compound & symmetry & system & method & calculated band gap [eV] & expt. \\
\hline
hexagonal molybdenum phosphide & - & -2% biaxial strain in the (11-20) plane & PBEsol & 0.00 & unstrained MoP (P-6m2): band gap 0 eV (a metal, no gap) \\
ordered In$_{0.5}$Ga$_{0.5}$P$_{0.5}$As$_{0.5}$ & Pmm2, orthorhombic & - & Hartree-Fock & 6.98 & - \\
In$_7$P$_4$As$_3$ & R3m, rhombohedral & R3m order with 43% unlike pairs & GW (G₀W₀@r2SCAN) & 0.76 & - \\
TaMoCo$_3$Cu & R3m, rhombohedral & - & HSE06 & 0.00 & - \\